Computed values

trigonal InGaAlSb3 (space group P3m1, trigonal), (11-20) slab, 8.9 Å thick layer; LDA; valence band maximum below the vacuum level: 4.88 eV
full-Heusler CrCo2Si, substitutional iron on the chromium site, sublattice concentration 1/8; r²SCAN; cell length a: 5.590 angstrom; mean distance between the dopant and its 8 nearest neighbours: 2.398 angstrom; volume change per atom: 0.055 %
monoclinic Hf2TiSnS8 (space group Pm, monoclinic), 2D sheet, 1-layer; HSE03; theoretical smallest direct gap: 1.564 eV
rhombohedral In3Ga3PAs5 (space group R3, rhombohedral), substitutional silicon on the indium site (site 3 of 3), sublattice concentration 1/12; GGA-PBEsol (remark: doubtful); ΔE_sub: 0.47 eV
trigonal AlBNP (space group P3m1, trigonal), (11-20) slab, 4.8 Å thick layer; rev-vdW-DF2; electron affinity χ: 4.18 eV
Ta2VC3 (space group Immm); GGA-PBE; crystal density: 11.72 g/cm3; nearest-neighbor distance averaged over all atoms: 2.175 angstrom; cell length a: 3.107 angstrom; b-axis lattice constant: 4.403 angstrom; lattice constant c: 9.300 angstrom; average nearest-neighbor distance around Ta (CN = 6): 2.207 angstrom
trigonal AuCuSnBi (space group P3m1, trigonal), (11-20) slab, 4.4 Å thick layer; LDA; theoretical E_g: 0.00 eV
orthorhombic VNbS4 (space group Cmmm, orthorhombic), (010) slab, 4.1 Å thick layer; vdW-DF-cx (remark: doubtful: it includes the strain energy of another functional's geometry); surface energy per unit area: 0.90 J/m^2
GaS (space group R-3m), sheet, 1 layer; PBE0+D3(BJ)-ATM; theoretical E_g: 4.21 eV; vs expt.: GaS (3-layer polytype, R-3m): band gap 2.55 eV (film, room-temperature photoluminescence)
Al2GaP2As (space group P3m1), (11-20) surface, 3.9 Å film; optB88-vdW; electron affinity χ: 3.84 eV
Cs2PbCdBr6 (space group P4/mmm); TPSS (remark: doubtful: it includes the strain energy of another functional's geometry); enthalpy of formation: -1.36 eV atom⁻¹
C40 NbSi2 (space group P6_222, hexagonal), (0001) slab, 4.4 Å thick layer; GGA-PBEsol; nearest-neighbor distance averaged over all atoms: 2.542 angstrom; separation of the film's two opposite outermost atomic planes: 2.323 angstrom; shortest nearest-neighbor distance: 2.542 angstrom
trigonal ordered Sn0.5Ge0.5 (space group P-3m1, trigonal), (10-10) slab, 7.4 Å film with H-terminated surfaces; GGA-PBEsol; electron work function: 4.26 eV
trigonal ordered Mg0.5Hg0.5Se (space group P3m1, trigonal), substitutional antimony on the selenium site (next to 1 Hg and 3 Mg), dopant: Sb, 5.56%; PBE0; theoretical HOMO-LUMO energy gap ΔE_HL: 1.239 eV; total magnetic moment per cell: 1 μB; highest spin moment of any atom: 0.277 μB
orthorhombic WTiSi2 (space group Imm2, orthorhombic), neutral oxygen at an interstitial site, 32-atom supercell, elemental reference states; GGA-PBEsol (remark: doubtful: it includes the strain energy of another functional's geometry); E_f: -1.00 eV
zinc-blende ZnS (space group F-43m), neutral Zn vacancy, 32-atom cell; rSCAN (remark: doubtful: the moment doesn't fit the electron count, so bands are partly filled on this k-mesh); total magnetic moment per cell: 0.888 μB; highest spin moment of any atom: 0.102 μB
tetragonal FeCo4 (space group I4/mmm, tetragonal); SevenNet-0 (machine-learned potential); bulk modulus B_0: 165 GPa
VAu4 (space group I4/m), (110) surface, 13.8 Å film; GGA-PBEsol; total magnetic moment per atom: 0.50 μB/atom
trigonal Au3AgIn (space group P3m1, trigonal), neutral gold vacancy (next to 3 Ag, 6 Au and 2 In), 30-atom supercell, elemental reference states; GGA-PBE; E_f: 0.27 eV
InGaP2 (space group P3m1), neutral P-on-In antisite, 36-atom cell, from the pure elements; r²SCAN; E_f: 2.14 eV
hexagonal WSiC2 (space group P6_3mc, hexagonal), substitutional chromium on the tungsten site, sublattice concentration 1/8; GGA-PBE; ΔE_sub: -0.08 eV
trigonal YSc2N3 (space group P-3m1, trigonal), (10-10) slab, 5.7 Å thick layer; GGA-PBE; surface energy per unit area: 2.85 J/m^2
Bi4Sb4S6Te5Se (space group Pm); r2SCAN+D3(BJ); electron effective mass m*: 0.34 m0
monoclinic BaMg2Al2 (space group Cm, monoclinic), substitutional mercury on the aluminum site (next to 3 Al and 3 Mg), sublattice concentration 1/12; GGA-PBE; ΔE_sub: -0.42 eV
monoclinic TiVSi4 (space group P2/c, monoclinic), (001) slab, 8.1 Å thick layer; r²SCAN (remark: doubtful: it includes the strain energy of another functional's geometry); surface energy per unit area: 2.39 J/m^2
rhombohedral ordered CdS0.4Se0.2Te0.4 (space group R3m, rhombohedral), (11-20) slab, 4.3 Å thick layer; GGA-PBEsol; surface energy per unit area: 0.24 J/m^2
trigonal TiNbAlC (space group P-3m1, trigonal); GGA-PBEsol; cell length a: 3.064 angstrom; lattice constant c: 13.77 angstrom; crystal density: 5.331 g/cm3; nearest-neighbor distance averaged over all atoms: 2.313 angstrom; shortest nearest-neighbor distance: 2.100 angstrom
MgSiO3 (space group R3c), (11-20) surface, 7.3 Å film; PBEsol+D3(BJ); theoretical E_g: 3.53 eV; vs expt.: bulk MgSiO3 (enstatite, Pbca): band gap 8.8 eV (300 K, normal-incidence specular reflectance)
rhombohedral ordered AlP0.75Sb0.25 (space group R3m, rhombohedral), substitutional zinc on the aluminum site (site 4 of 4), sublattice concentration 1/16; r²SCAN; DOS near E_F (about ±0.4 eV): 0.069 states/eV per atom
orthorhombic Ta5NbC6 (space group Pmmm, orthorhombic); vdW-DF2; DOS near E_F (about ±0.4 eV): 0.344 states/eV per atom
rhombohedral ThB2C (space group R-3m, rhombohedral), substitutional nitrogen on the boron site, sublattice concentration 1/12; r²SCAN; ΔE_sub: 1.94 eV
CdTe, slab model of the (110) surface, approx. thickness 9 Å, S instead of the outermost Te; HSE06@PBE; valence band maximum below the vacuum level: 5.97 eV